First-principles data

Q: What does DFT-r2SCAN give for hexagonal InPd2Sr [P63/mmc] (+1% strain along [11-20], no Poisson relaxation)?
A: The minimum optical phonon frequency ω_min at the Γ point (imaginary modes negative) is 35.75 cm⁻¹.

Task: estimate the DFT-PBEsol result for β-Ge3N4 [P63/m] (at 5 GPa).
Answer: minimum optical phonon frequency ω_min at the Γ point (imaginary modes negative) 105.1 cm⁻¹, average high-frequency dielectric constant 5.077, direction-averaged n(0) 2.253 and birefringence (n_e − n_o) 0.028
As measured, Ge3N4 (Fd-3m) at ambient pressure has a refractive index of 2.4 (Brillouin scattering combined with laser ultrasonics).

Q: What does DFT-PBEsol give for hexagonal AlHf4AsN2 [P-6m2]?
A: The mean density of states in a window of roughly ±0.2 eV centred on E_F is 0.317 states/eV per atom, the VRH shear modulus G is 109.2 GPa, the VRH Young's modulus is 270.5 GPa, the c11 is 286.9 GPa, the c12 is 98.17 GPa and the c13 is 120.3 GPa.

Q: What does DFT-PBEsol give for ScAuIn5 [P4/mmm]?
A: The resistivity ρ at 300 K is 28 μΩ cm.

Q: What does SOGGA11 give for monoclinic GaInCdSe2Te2 [C2]?
A: The orientationally averaged effective hole mass (harmonic average) is 0.385 m_e.

Q: What does PBEsol+D3 give for trigonal RbGeAs [P3m1] (remark: doubtful: the gap is so narrow that the bands may be inverted)?
A: The orientationally averaged effective hole mass (harmonic average) is 0.178 m_e.

Task: estimate the HISS result for trigonal Sn2NiInPd [P3m1].
Answer: minimum optical phonon frequency ω_min at the Γ point (imaginary modes negative) 59.21 cm⁻¹

Q: What does DFT-PBEsol give for monoclinic SnCaAu2Se2Te2 [C2] (remark: doubtful: the cells may differ in a second way, such as a distortion that only some of them made, so their differences needn't come from the stated change)?
A: The volume is 29 Å³ per atom.

Task: estimate the optPBE-vdW result for InAl2B2N5 [Imm2].
Answer: volume 9 Å³ per atom

Task: estimate the optB86b-vdW result for cubic GaPd2Mn [Fm-3m].
Answer: volume 14 Å³ per atom

Task: estimate the DFT-PBEsol result for tetragonal Rh2Ru4TiTa [P4/mmm].
Answer: minimum optical phonon frequency ω_min at the Γ point (imaginary modes negative) 111.0 cm⁻¹, 300 K lattice-scattering resistivity in the basal plane 15.54 μΩ cm, c-axis resistivity due to electron-phonon scattering at 300 K 15.42 μΩ cm, λ_ep 0.638 and electronic MFP λ_e (T = 300 K) 4.825 nm

Q: What does DFT-r2SCAN give for tetragonal lead metatantalate (PbTa2O6) [P4/mmm] (uniaxial strain ε = +2.25% along [001])?
A: The average high-frequency dielectric constant is 5.502, the direction-averaged n(0) is 2.346 and the birefringence (n_e − n_o) is -0.082.

Q: What does MACE-MPA-0 (machine-learned potential) give for BaRhZn2 [R-3m]?
A: The c44 is 11.94 GPa, the VRH Poisson's ratio is 0.338, the longitudinal wave velocity of the polycrystalline aggregate is 3.343 km/s, the transverse sound velocity v_t of the polycrystalline aggregate is 1.654 km/s and the elastic Debye temperature θ_D is 191.1 K.

Task: estimate the r²SCAN+D3(BJ) result for triclinic Te2O3F2 [P-1] (under biaxial strain of -1% in the (001) plane).
Answer: a-axis lattice constant 5.058 Å, cell parameter along the b axis 6.179 Å, unit-cell edge length c 6.871 Å, density 5.718 g/cm^3, mean nearest-neighbor separation 1.919 Å and shortest bond length from O to its first coordination sphere 1.889 Å
Experimentally, Te2O3F2 (P-1) has a = 5.153, b = 6.257, c = 6.888 Å (single crystal, single-crystal X-ray diffraction, on the paper's own axes).

Q: What does DFT (LDA) give for monoclinic Zn2MgK2Se4 [C2/m]?
A: The volume is 23 Å³ per atom.

Q: What does DFT-PBEsol give for rhombohedral Ga5In2As7 [R3m] (remark: without LO-TO splitting)?
A: The highest Γ-point phonon frequency is 267 cm⁻¹.

Q: What does DFT-PBEsol give for rhombohedral Ag2LaMg [R-3m]?
A: The resistivity ρ at 300 K is 26 μΩ cm.

Q: What does DFT-PBEsol give for Hf2TiC3 [I4/mmm]?
A: The ΔH_f is -0.9 eV/atom.

Q: What does mBEEF give for trigonal nickel diselenide (NiSe2) [P-3m1]?
A: The mean density of states in a window of roughly ±0.2 eV centred on E_F is 0.427 states/eV per atom and the ⟨v_F⟩ is 4.766 10⁵ m/s.

Q: What does vdW-DF3-opt2 give for tetragonal HfYGe [P4/nmm]?
A: The volume is 22 Å³ per atom.

Q: What does DFT-r2SCAN give for orthorhombic Al3Ga2P3As2 [Imm2] (external pressure of 1 GPa)?
A: The longest Al–neighbour distance in the first coordination sphere is 2.436 Å and the relative change in volume ΔV/V_0 is -1.167 %.

Task: estimate the DFT-r2SCAN result for tetragonal SnZn2SiAs4 [I-4].
Answer: ΔH_f -0.3 eV/atom

Q: What does r²SCAN+D3(BJ) give for Zr2SnS5Se [P3m1] (at 3 GPa)?
A: The volume is 22 Å³ per atom.

Q: What does DFT-r2SCAN give for trigonal CuLaS2 [P3m1] (external pressure of 1 GPa)?
A: The a-axis lattice constant is 4.082 Å, the unit-cell edge length c is 6.216 Å, the density is 4.934 g/cm^3, the mean nearest-neighbor separation is 2.449 Å, the shortest bond length from Cu to its first coordination sphere is 2.275 Å and the longest Cu–neighbour distance in the first coordination sphere is 2.447 Å.
Measurements on CuLaS2 (monoclinic, P21/c) at ambient pressure find a density of 5.29 g/cm³ (single crystal, directly measured density).

Task: estimate the PET-OMAD-S (machine-learned potential) result for AgIn2Sn [Cm].
Answer: VRH shear modulus G 4.59 GPa, VRH Young's modulus 13.38 GPa, VRH Poisson's ratio 0.458, longitudinal wave velocity of the polycrystalline aggregate 2.676 km/s, transverse sound velocity v_t of the polycrystalline aggregate 0.749 km/s and elastic Debye temperature θ_D 89.25 K

Q: What does DFT-HSE06 give for orthorhombic Ag2Mg2RbKTe4 [C222]?
A: The highest Γ-point phonon frequency of the simulation cell is 251.7 cm⁻¹ and the excess enthalpy over a mechanical mixture of I-4m2 RbMgAgTe2 and I-4m2 KMgAgTe2 is 0.724 meV atom⁻¹.

Task: estimate the DFT-PBEsol result for Ta4AlC2As [P-6m2] (remark: without LO-TO splitting).
Answer: highest Γ-point phonon frequency 667 cm⁻¹

Task: estimate the DFT-HSE06 result for InB4PSb4 [I-4].
Answer: calculated min. direct gap 1.718 eV

Q: What does r²SCAN-L give for tetragonal PdZr2Sb3 [P-4m2]?
A: The calculated band gap is 0.0 eV.

Task: estimate the DFT (LDA) result for rhombohedral Sb2Se2Te [R-3m] (uniaxial strain ε = -1% along [11-20]).
Answer: elastic strain energy 0.565 meV atom⁻¹ and σ_uniaxial (tensile > 0) -0.659 GPa

Q: What does vdW-DF-cx give for tetragonal Zn2ZrCd [P4/mmm] (remark: doubtful: it includes the strain energy of another functional's geometry)?
A: The ΔH_f is -0.2 eV/atom.

Q: What does DFT-PBEsol give for tetragonal ordered Ge0.2Si0.8 [I-4m2] (external pressure of 1.5 GPa)?
A: The volume is 20 Å³ per atom.